{"compound": "Sc2O3", "space_group": "R3m", "system": "at 4 GPa", "method": "AM05", "average volume per atom [Å³/atom]": 11.9, "experiment": "Sc2O3 (Ia-3) at ambient pressure: volume = 11.89 Å³/atom (296 K, diffraction)"}
{"compound": "B1 barium monosulfide", "method": "r2SCAN", "average volume per atom [Å³/atom]": 33.4, "experiment": "volume = 32.58 Å³/atom (diffraction)"}
{"compound": "niobium diantimonide (NbSb₂)", "space_group": "C2/m", "system": "biaxial ε∥ = +0.8%, (010) plane", "method": "PBEsol", "average volume per atom [Å³/atom]": 22.4, "experiment": "unstrained NbSb2 (C2/m): volume = 22.25 Å³/atom (130 K, diffraction)"}
{"compound": "AlB₅P₆", "space_group": "Cm", "system": "+1.6% axial strain in the [100] direction", "method": "PET-OMat-S (machine-learned potential)", "average volume per atom [Å³/atom]": 13.3}
{"compound": "Sr₂CaGa₃Si₃H₃", "space_group": "R3", "method": "PBEsol", "average volume per atom [Å³/atom]": 17.5}
{"compound": "ordered Ge₀.₂Si₀.₈C", "space_group": "R3m", "method": "LDA", "average volume per atom [Å³/atom]": 10.5}
{"compound": "Au₂PdInSn₄ intermetallic", "space_group": "P2/m", "method": "PBEsol", "average volume per atom [Å³/atom]": 23.2}
{"compound": "inverse perovskite Ti₃InN", "method": "SevenNet-0+D3(BJ) (machine-learned potential)", "average volume per atom [Å³/atom]": 14.3}
{"compound": "Hf₂ZrSiO₈", "space_group": "I4̄m2", "system": "biaxial ε∥ = -1.5%, (001) plane", "method": "PET-OMat-S (machine-learned potential)", "average volume per atom [Å³/atom]": 12.0}
{"compound": "Ti₃VNi₂ intermetallic", "space_group": "Fd3̄m", "method": "PBE", "average volume per atom [Å³/atom]": 14.4}
{"compound": "Pb₄SnS₅ (lead tin sulfide)", "space_group": "Immm", "method": "LDA", "average volume per atom [Å³/atom]": 24.7}
{"compound": "BaGaGeH", "space_group": "P3m1", "system": "+3% biaxial strain in the (11-20) plane", "method": "PBE", "average volume per atom [Å³/atom]": 22.7}
{"compound": "calcium metatantalate (CaTa₂O₆)", "space_group": "P4₂/mnm", "method": "PET-OMat-S (machine-learned potential)", "average volume per atom [Å³/atom]": 12.9, "experiment": "CaTa2O6 (Pnma): volume = 12.41 Å³/atom (diffraction)"}
{"compound": "Mg₇V intermetallic", "space_group": "Fm3̄m", "method": "MACE-MPA-0 (machine-learned potential)", "remark": "not the ground state", "average volume per atom [Å³/atom]": 21.7}
{"compound": "ordered Hf₀.₄Zr₀.₆Se₂", "space_group": "C2/m", "method": "PET-OMAD-S (machine-learned potential)", "average volume per atom [Å³/atom]": 21.2}
{"compound": "ordered Hf₀.₅Ti₀.₅S₂", "space_group": "P3̄m1", "system": "biaxial ε∥ = +1%, (0001) plane", "method": "rev-vdW-DF2", "average volume per atom [Å³/atom]": 20.8}
{"compound": "Au₂CuSn₃ intermetallic", "space_group": "P6₃/mcm", "system": "biaxial ε∥ = +2%, (0001) plane", "method": "PBE", "average volume per atom [Å³/atom]": 23.4}
{"compound": "NiFe intermetallic", "space_group": "P6̄m2", "method": "EAM (force field)", "average volume per atom [Å³/atom]": 11.3, "experiment": "NiFe (P4/mmm): volume = 11.49 Å³/atom (diffraction)"}
{"compound": "YRe₂SiC", "space_group": "Cmcm", "system": "+0.75% axial strain in the [100] direction", "method": "PET-OMat-S (machine-learned potential)", "average volume per atom [Å³/atom]": 15.8}
{"compound": "Sr₂TiMnO₆ (strontium titanium manganese oxide)", "space_group": "P4/mmm", "system": "biaxial ε∥ = +1.6%, (001) plane", "method": "PBEsol", "remark": "not the ground state", "average volume per atom [Å³/atom]": 11.6}
{"compound": "CeB₃C₃", "space_group": "R3m", "system": "biaxial ε∥ = -3%, (0001) plane", "method": "PBEsol", "average volume per atom [Å³/atom]": 9.1}
{"compound": "HfO2", "space_group": "Pca21", "system": "+1% uniaxial strain along [100]", "method": "PET-OMAD-S (machine-learned potential)", "average volume per atom [Å³/atom]": 11.0, "experiment": "unstrained HfO2 (P21/c): volume = 11.53 Å³/atom (diffraction)"}
{"compound": "Ba₂SrHf₃O₉ (barium strontium hafnium oxide)", "space_group": "Cmmm", "system": "at 20 GPa", "method": "WC", "average volume per atom [Å³/atom]": 13.0}
{"compound": "LaAl₂BiO₆ (lanthanum aluminum bismuth oxide)", "space_group": "R32", "method": "r2SCAN", "average volume per atom [Å³/atom]": 10.8}
{"compound": "Nb2MoN3", "space_group": "P-6m2", "system": "+3% uniaxial strain along [1-100]", "method": "r2SCAN", "average volume per atom [Å³/atom]": 10.6}
{"compound": "Sc₂InGaO₆ (scandium indium gallium oxide)", "space_group": "R3", "system": "ordered, space group R3, 100% unlike pairs", "method": "MACE-MPA-0 (machine-learned potential)", "average volume per atom [Å³/atom]": 11.8}
{"compound": "ordered Ge₀.₅Si₀.₅O₂", "space_group": "Cmmm", "method": "PW91", "average volume per atom [Å³/atom]": 8.9}
{"compound": "La2WTe6", "space_group": "R-3", "system": "at 1.5 GPa", "method": "PET-OMat-S (machine-learned potential)", "average volume per atom [Å³/atom]": 30.3}
{"compound": "V₄Zn₅ intermetallic", "space_group": "I4/mmm", "system": "biaxial ε∥ = +0.8%, (001) plane", "method": "LDA", "average volume per atom [Å³/atom]": 12.8, "experiment": "unstrained V4Zn5 (I4/mmm): volume = 14.22 Å³/atom (diffraction)"}
{"compound": "Ti₂VCN₂", "space_group": "P3̄m1", "system": "+1.6% axial strain in the [0001] direction", "method": "GFN1-xTB (tight binding)", "average volume per atom [Å³/atom]": 8.9}
{"compound": "NbWS₄ (niobium tungsten sulfide)", "space_group": "P6̄m2", "system": "biaxial ε∥ = +0.5%, (0001) plane", "method": "PBE+D3(BJ)", "average volume per atom [Å³/atom]": 18.2}
{"compound": "SnGeInSb₃Te₈", "space_group": "Pm", "method": "PET-OMat-S (machine-learned potential)", "average volume per atom [Å³/atom]": 31.7}